PBEsol predicts that Al2Se2Te (Immm) has an a-axis lattice constant of 3.736 Å, a length of lattice vector b of 5.206 Å, a c-axis lattice parameter of 12.11 Å, a mass density of 4.787 g/cm^3, an average nearest-neighbor distance ⟨d_NN⟩ of 2.565 Å and an average nearest-neighbor distance around Al (CN = 6) of 2.635 Å.
HSE06 gives a P substitutional on N (PN) (5-fold site) in Ca7Mg2N6 (C2/m) (1 out of 12) an a-axis lattice constant of 6.242 Å, a length of lattice vector b of 12.73 Å, a c-axis lattice parameter of 6.456 Å, a mean distance between the dopant and its 5 nearest neighbours of 2.688 Å and a volumetric strain based on volume per atom of 4.942 %.
r²SCAN predicts that ScRhPt2 (P4/mmm) has an a-axis lattice constant of 3.924 Å and a c-axis lattice parameter of 3.999 Å.
r²SCAN predicts that a N substitutional on C (NC) (site 1 of 3) in Zr4NbC5 (R-3m) (doped with 20% nitrogen) has an a-axis lattice constant of 3.284 Å, a c-axis lattice parameter of 40.12 Å, a mean distance between the dopant and its 6 nearest neighbours of 2.342 Å and a volumetric strain based on volume per atom of -1.426 %.
r²SCAN gives an In substitutional on Sb (InSb) in Zr6RhSb2 (P31m) (1 out of 6) an a-axis lattice constant of 7.918 Å, a c-axis lattice parameter of 3.615 Å, a mean distance between the dopant and its 9 nearest neighbours of 3.039 Å and a volumetric strain based on volume per atom of 0.177 %.
r²SCAN predicts that Zr2CuAs4 (P-4m2) has an a-axis lattice constant of 3.759 Å and a c-axis lattice parameter of 9.181 Å.
HSE06+D3 predicts that LiTlCl4 (C2/m) has an a-axis lattice constant of 13.42 Å, a length of lattice vector b of 3.887 Å, a c-axis lattice parameter of 6.370 Å, a mass density of 3.963 g/cm^3, an average nearest-neighbor distance ⟨d_NN⟩ of 2.492 Å and a lattice angle β of the conventional cell of 117.0 degrees.
r²SCAN gives Ti2RhN (R-3m) an a-axis lattice constant of 2.939 Å, a c-axis lattice parameter of 19.73 Å, a mass density of 7.177 g/cm^3, an average nearest-neighbor distance ⟨d_NN⟩ of 2.231 Å and a minimum nearest-neighbour distance of 2.077 Å.
r²SCAN predicts that MgY3Pd4 (P4/mmm) has an a-axis lattice constant of 4.866 Å and a c-axis lattice parameter of 6.826 Å.
r²SCAN predicts that a Pb substitutional on Zn (PbZn) in wurtzite zinc telluride (P6_3mc) (1 out of 18) has an a-axis lattice constant of 4.353 Å, a c-axis lattice parameter of 7.185 Å, a mean distance between the dopant and its 4 nearest neighbours of 3.050 Å and a volumetric strain based on volume per atom of 3.089 %.
r²SCAN predicts that Ti2CoCu3Al2 (Pm) has an a-axis lattice constant of 5.673 Å, a length of lattice vector b of 3.222 Å and a c-axis lattice parameter of 5.855 Å.
r²SCAN predicts that a Hg substitutional on In (HgIn) in InGa2AlP4 (Pm) (1 out of 4) has an a-axis lattice constant of 6.833 Å, a length of lattice vector b of 3.915 Å, a c-axis lattice parameter of 6.853 Å, a mean distance between the dopant and its 4 nearest neighbours of 2.498 Å and a volumetric strain based on volume per atom of -0.305 %.
r²SCAN predicts that orthorhombic NiGe (Pnma) has an a-axis lattice constant of 5.320 Å, a length of lattice vector b of 3.446 Å, a c-axis lattice parameter of 5.798 Å, a mass density of 8.207 g/cm^3, an average nearest-neighbor distance ⟨d_NN⟩ of 2.324 Å and an average nearest-neighbor distance around Ni (CN = 10) of 2.560 Å. When it is measured, a = 5.4, b = 3.45, c = 5.85 Å (powder, X-ray diffraction, on the paper's own axes).
r²SCAN predicts that Si substituting for Al (12-fold site) in Al3C (R-3m) (1 in 21) has an a-axis lattice constant of 3.049 Å, a c-axis lattice parameter of 19.74 Å, a mean distance between the dopant and its 12 nearest neighbours of 2.946 Å and a volumetric strain based on volume per atom of -0.721 %.
r²SCAN gives HfZrNi4 (F-43m) an a-axis lattice constant of 6.890 Å.
r²SCAN gives tellurium (P3_121) an a-axis lattice constant of 4.606 Å and a c-axis lattice parameter of 5.911 Å. Measurements on it find a = 4.456, c = 5.927 Å (hexagonal A8, 293 K).